Calculated properties

compound; space group; system; functional; remark; result; experimental value
Ca5PdAg4; P4/mmm; (101) surface, 7.1 Å film; HISS; -; calculated Eg 0.00 eV; -
ceria (CeO2); Fm-3m; (111)-oriented surface, t_film = 9.3 Å; r²SCAN+SOC; -; IP 6.54 eV; CeO2 (Fm-3m): ionisation energy 7.55 eV (film, (111) face, photoelectron spectroscopy)
HgZnS2; Pm; -; DFT-r2SCAN; -; "lattice constant a 6.915 Å; lattice parameter b 3.977 Å; lattice parameter c 9.880 Å"; -
CuP2BiSe6; R-3; sheet, 2 layers; DFT (LDA); -; EA 4.45 eV; -
Sr2InSn; P21/m; (100)-oriented surface, t_film = 12.5 Å; DFT-r2SCAN; -; surface energy per unit area 0.72 J/m2; -
D022 TaAl3; I4/mmm; Sb replacing Ta (SbTa), site fraction 1/9; DFT-r2SCAN; -; substitution energy 4.79 eV; -
Fe7InC2; Fm-3m; -; DFT-r2SCAN; -; "DOS near EF (about ±0.4 eV) 0.666 states/eV per atom; spin polarization near the Fermi level -55.73 %; G_Hill 73.76 GPa; E_Hill 193.1 GPa; second-order elastic constant C11 301.3 GPa; second-order elastic constant C12 101.8 GPa"; -
Ag8In2Sn; P-1; neutral antisite Sn on the In sublattice (SnIn), 33-atom host supercell, chemical potentials taken from the elemental phases; DFT-PBEsol; -; E_f 0.18 eV; -
Y2PdGe; Amm2; -; rMS-RPBEl; doubtful: it includes the strain energy of another functional's geometry; E_f -0.94 eV atom⁻¹; -
HgZn4STe4; R3m; -; DFT-PBEsol; -; lowest optical phonon frequency at Γ (imaginary shown as negative) 19.64 cm-1; -
K5H3F2; C2/m; (100) surface, 11.1 Å film; DFT-HSE06; -; calculated Eg (direct) 2.875 eV; -
Hf3ZrO; Pm-3m; -; DFT-PBEsol; -; Hill-averaged Poisson ratio 0.271; -
beta-TaNO; P21/c; Re replacing Ta (ReTa), site fraction 1/8; TASK; -; "cell spin magnetic moment 1.996 μB; largest on-site spin moment 1.721 μB"; -
CeNi2Ge2; I4/mmm; Co substituting for Ni, 25% Co; DFT-PBEsol; -; "DOS near EF (about ±0.4 eV) 1.975 states/eV per atom; spin polarization near the Fermi level 13.30 %; cell spin magnetic moment 1.898 μB; largest on-site spin moment 0.925 μB"; -
Ag8CuIn3; P3m1; -; DFT (LDA); -; DOS near EF (about ±0.4 eV) 0.294 states/eV per atom; -
LiVO2; I41/amd; neutral O interstitial (O(i)), 32-atom simulation cell; HSEsol; -; "cell spin magnetic moment 0.000 μB; largest on-site spin moment 1.558 μB"; -
Nb13Au3; Amm2; -; DFT-PBEsol; -; DOS near EF (about ±0.4 eV) 0.848 states/eV per atom; -
Rb2CdO2; Pbcn; -; SG4; -; calculated Eg 1.35 eV; -
inverse Heusler Mn2CoSb; -; (110)-oriented surface, t_film = 4.2 Å; HSE03; -; "DOS near EF (about ±0.2 eV) 0.297 states/eV per atom; spin polarization near the Fermi level -22.38 %; largest on-site spin moment 4.113 μB"; -
RuCo2Ni; P-6m2; (11-20)-oriented surface, t_film = 6.4 Å; DFT-PBEsol; -; net spin moment 1.02 μ_B/atom; -
Rb2TeO2F4; I4/m; Sr replacing Rb (SrRb), site fraction 1/8; AM05; doubtful: it includes the strain energy of another functional's geometry; substitution energy -1.43 eV; -
Sr5Au4Ge; P4/mmm; (101) surface, 11.0 Å film; DFT-HSE06; -; work function φ 3.14 eV; -
Ca3Mg2In3; Immm; (010)-oriented surface, t_film = 12.3 Å; DFT-r2SCAN; -; "mean nearest-neighbour distance 3.125 Å; slab thickness between the outermost nuclei 10.50 Å; shortest interatomic distance 2.932 Å"; -
Ta2V3Ni; R-3m; -; DFT-HSE06; -; DOS near EF (about ±0.4 eV) 0.804 states/eV per atom; -
Ca2LaInSeS3; Pm; -; DFT-PBEsol; -; calculated Eg 0.00 eV; -
Ti2IrGe2; P4/mnc; (100)-oriented surface, t_film = 12.8 Å; DFT-r2SCAN; -; surface energy per unit area 1.56 J/m2; -
VRh2Ga; I4/mmm; -; DFT-HSE06; -; calculated Eg 0.00 eV; -
ZrPd2Sb; P63/mmc; As replacing Sb (AsSb), site fraction 1/8; PET-MAD-S 1.6 (machine-learned potential); -; substitution energy -0.04 eV; -
SrScAgSSe2; Cmcm; (110)-oriented surface, t_film = 7.7 Å; DFT-PBEsol; -; IP 4.90 eV; -
La6NSe3S2; C2/m; neutral S interstitial (S(i)), 36-atom simulation cell; DFT-PBEsol; -; DOS near EF (about ±0.4 eV) 0.411 states/eV per atom; -
ZrNiCuSi2; I-4m2; -; DFT-PBEsol; -; atomic volume 13.7 Å^3/atom; -
PtIn5; Fmmm; Sn replacing In (SnIn) (site 2 of 3), site fraction 1/20; AM05; doubtful: it includes the strain energy of another functional's geometry; substitution energy 0.17 eV; -